Calculated properties

Li₂GeTe₃ (space group Cc)
functional: r²SCAN
volume: 30.5 Å³ per atom

Ca₃Ni₇B₂ (space group R3̄m)
functional: r²SCAN
volume: 13.2 Å³ per atom
observed: volume 13.71 Å³/atom (diffraction)

C15 RbBi₂
functional: r²SCAN
volume: 37.2 Å³ per atom

Co₄Ga₃Ge (space group R3)
functional: r²SCAN
volume: 12.2 Å³ per atom